CsMg4Sb2P [P4/mmm] (wavelength: 355, thickness: 2000, diameter: 80, bias: 5, gap: HSE06, bands: semilocal, electron mobility: 200) was studied in a photodiode's simulation (drift-diffusion from r2SCAN+rVV10 and HSE06, with an input set by hand) (remark: with an input set by hand), where its photodiode bandwidth equals 6.21 GHz, its quantum efficiency at 355 nm equals 100 %, its bandwidth-efficiency product equals 6.21 GHz and its saturation current density equals 440.1 A/cm².
perovskite MnVO3 was studied in r2SCAN+U, where its bulk modulus equals 198 GPa.
Within r2SCAN meta-GGA, MnPt5 [Cmmm] is found to have a volume of 15.1 Å³/atom.
orthorhombic TiSn2 [Fddd] was studied in GGA-PBEsol, where its logarithmic mean energy of the phonons that couple equals 12.4 meV, its London penetration depth without defects equals 69 nm, its coherence length without defects equals 230 nm, its spread of the superconducting gap over the Fermi surface equals 81 % and its product of λ and the phonons' mean square energy equals 172 meV².
monoclinic CdSnSbP [Cc] was studied in r2SCAN meta-GGA, where its lattice thermal conductivity in its best direction at 300 K by the Boltzmann equation in r2SCAN equals 7.06 W/(m K).
PbBi6O12 [R-3] was studied in r2SCAN meta-GGA, where its energy of formation equals -1.10 eV/atom.
cubic Y3MgN [Pm-3m] was studied in isotropic Eliashberg theory in r2SCAN, where its superconducting temperature by isotropic Eliashberg theory equals 0.0 K.
the sarcopside-type nickel(II) phosphate (100) surface [P21/c] was studied in r2SCAN+U, where its ionization energy equals 8.12 eV.
The (111) surface of chalcopyrite ZnGeSb2 [I-42d] was studied in GGA-PBEsol, where its surface energy equals 0.62 J/m2.
Within AMSET without the carriers' screening of phonons (r2SCAN's bands fitted to HSE06's, with spin-orbit coupling), monoclinic Mo2SbAs3O12 [Pm] is found to have a share of polar phonons in the pure crystal's scattering of electrons at 900 K of 67 %, a ratio of the best axis's peak power factor with electrons at 900 K by AMSET to the worst axis's at that doping of 146.7, a peak power factor with electrons at 900 K by AMSET along the best axis of 3.7 μW/(cm K²), a conductivity with 10¹⁹ electrons per cm³ at 900 K by AMSET of 2 S/cm and a mobility with 10¹⁹ electrons per cm³ at 900 K by AMSET of 1 cm²/(V s).
Within r2SCAN+rVV10, the tetragonal AgCu2AsTe4 (103) surface [I-42m] is found to have a surface energy of 0.42 J/m2.
rhombohedral NaLaSe2 [R-3m] was studied in r2SCAN meta-GGA, where its energy of formation equals -2.03 eV/atom.
Within r2SCAN+rVV10, InTi3Se6 [P-3m1] is found to have a ratio of the second-greatest to the greatest of the three principal plasma energies of 1, a share of sunlight that a flat surface absorbs of 58 %, a transmittance of daylight through a film 10 nm thick of 48 %, a plasmonic quality −ε1/ε2 at 1550 nm of 0.00, a reflectance at 1550 nm of 52 % and a contrast of the reflectance between polarisations at 1550 nm of 18 points.
The (11-22) surface of hexagonal Nb5Si3 (pentaniobium trisilicide) [P63/mcm] was studied in r2SCAN meta-GGA, where its surface energy equals 2.15 J/m2.
Measurements on Nb2N (phase not stated) find a resistivity of 142 μΩ cm (293 K). β-diniobium nitride was studied in GGA-PBEsol, where its phonon-limited resistivity at 300 K equals 26.3 μΩ cm.
As measured, NiS2 (Pa-3) has a volume of 15.32 Å³/atom (295 K, diffraction). Within r2SCAN meta-GGA, pyrite-type nickel disulfide is found to have a volume of 15.4 Å³/atom.